Computed values

monoclinic Al6Cu5Ni (space group P2/m)
functional: r2SCAN
remark: doubtful
near-Fermi-level density of states (DOS, window half-width ≈ 0.4 eV): 0.212 states/eV per atom

triclinic IrRh2S8 (space group P-1)
functional: r2SCAN
atomic volume: 17 Å3/atom

rhombohedral HfSe6SnZr (space group R3), 2D sheet, 2 monolayers
functional: HSE06+D3
mean nearest-neighbour distance: 2.676 Å
thickness d from the bottommost to the topmost atom: 9.566 Å
mean interlayer distance: 6.428 Å

Pt2S3Se, neutral S-on-Se antisite in a sheet, 36-atom cell
functional: HSEsol
remark: doubtful
E_vac − E_VBM: 6.7 eV

Rh4CoNi4 (space group I4/mmm)
functional: PET-OMat-S (machine-learned potential)
c44: 139.0 GPa
ν_VRH: 0.281
aggregate compressional wave velocity VP: 5.606 km s⁻¹
speed of sound (shear waves, polycrystal): 3.092 km s⁻¹
Debye temperature from elastic constants: 443.7 K

double perovskite La2O6RhZn
functional: r2SCAN
magnetization M: 0.1 Bohr magnetons per atom

rhombohedral Ir2Pd3(10-11) (space group R-3m), 9.4-Å-thick slab
functional: r2SCAN
workfunction: 5.0 eV

orthorhombic BiIn6Ni4Sb (space group Amm2)
functional: optPBE-vdW
near-Fermi-level density of states (DOS, window half-width ≈ 0.4 eV): 0.486 states/eV per atom

Li2CaI4 (space group C2/m), (010) surface, 11.4 Å film
functional: PBEsol
surface energy γ: 0.2 J m⁻²

Ca4HfPtO8 (space group P2/m)
functional: PBEsol
atomic volume: 13 Å3/atom

orthorhombic Au4Ba3(010) (space group Immm), 11.7-Å-thick slab
functional: PBEsol
surface energy γ: 0.6 J m⁻²

monoclinic AsCsZn(010) (space group C2/m), 8.3-Å-thick slab
functional: HSE06
mean nearest-neighbour distance: 2.686 Å
film thickness (nucleus to nucleus): 7.768 Å
minimum atomic pair distance r_min: 2.283 Å

Cs2NaCrF6 (space group Fm-3m), (110) surface, 6.1 Å film
functional: PBEsol
E_vac − E_VBM: 4.1 eV

Pt9ZnSn2 (space group P4/mmm)
functional: rev-vdW-DF2
near-Fermi-level density of states (DOS, window half-width ≈ 0.4 eV): 0.538 states/eV per atom

monoclinic NbO4V(110) (space group C2/c), 8.8-Å-thick slab
functional: r2SCAN
calculated band gap Eg: 0.4 eV

monoclinic CFeSc2Zn (space group C2/m)
functional: PBEsol+SOC
near-Fermi-level density of states (DOS, window half-width ≈ 0.4 eV): 0.415 states/eV per atom

orthorhombic CrMnTi2Zr2 (space group Cmcm)
functional: HSE06
remark: doubtful: it relaxed to a cell whose proportions differ from the given one's by over 8%
calculated band gap Eg: 0.0 eV

tetragonal HfInNb (space group I4mm)
functional: r2SCAN+D3(BJ)
formation energy: -0.1 eV per atom

TaNb2MoS8 (space group Cm), neutral Ta-on-Nb antisite (site 1 of 2), 24-atom cell, from the pure elements
functional: rVV10
ΔEf: 0.0 eV

rhombohedral As3PS4Y8 (space group R-3m), v_S^0 defect (site 2 of 2), 32-atom host supercell
functional: PBEsol
near-Fermi-level density of states (DOS, window half-width ≈ 0.4 eV): 0.335 states/eV per atom

trigonal Mg3S4Se2Zn3 (space group P3m1), Sb_Zn defect (site 2 of 3), site fraction 1/12
functional: PBEsol+SOC
net spin magnetic moment per cell: 0.993 μ_B
maximum local spin moment: 0.256 μ_B
max. abs. orbital moment on a single atom: 0.003 μ_B

rhombohedral Cd3InO6Sc (space group R3m), Na_Cd defect (site 2 of 3), site fraction 1/12
functional: r2SCAN
substitution energy E_sub: 1.0 eV

rhombohedral ClCsF6(11-20) (space group R-3), 15.8-Å-thick slab
functional: r2SCAN
mean nearest-neighbour distance: 1.950 Å
film thickness (nucleus to nucleus): 14.58 Å
minimum atomic pair distance r_min: 1.740 Å

cubic AuCuSi (space group F-43m)
functional: BEEF-vdW
remark: doubtful
near-Fermi-level density of states (DOS, window half-width ≈ 0.4 eV): 0.392 states/eV per atom

CdGeO3 perovskite (space group Pnma), (100) surface, 10.6 Å film
functional: HSE06
calculated direct gap Eg,dir: 2.740 eV

monoclinic AsCsH2(010) (space group Cm), 11.9-Å-thick slab
functional: PBEsol
surface energy γ: 0.2 J m⁻²

tetragonal Al3Fe2Pt (space group P4/mmm)
functional: PBEsol
K0: 196 GPa

Sc4AgZn (space group P4/mmm), (101) surface, 9.4 Å film
functional: r2SCAN
mean nearest-neighbour distance: 2.900 Å
film thickness (nucleus to nucleus): 8.326 Å
minimum atomic pair distance r_min: 2.814 Å

Zr3Ni4Si4 (space group Immm), Hf substituting for Zr (12-fold site), 1 in 9
functional: HSE06
near-Fermi-level density of states (DOS, window half-width ≈ 0.4 eV): 0.259 states/eV per atom

monoclinic Ba2BiO6Ta, As_Bi defect, site fraction 1/4
functional: HSE06
calculated maximum bandgap in the neighbourhood of the Fermi energy: 4.104 eV
calculated energy gap between occupied and unoccupied states: 4.104 eV
measured: Ba2BiO6Ta (R-3): band gap = 3.2 eV (film, 40 nm, optical absorption)

tetragonal BeGeTe4Tl2 (space group I-42m)
functional: PBEsol
atomic volume: 28 Å3/atom

tetragonal B2V2Zr (space group I4/mmm), Mo_V defect, site fraction 1/10
functional: HSE06
substitution energy E_sub: 0.2 eV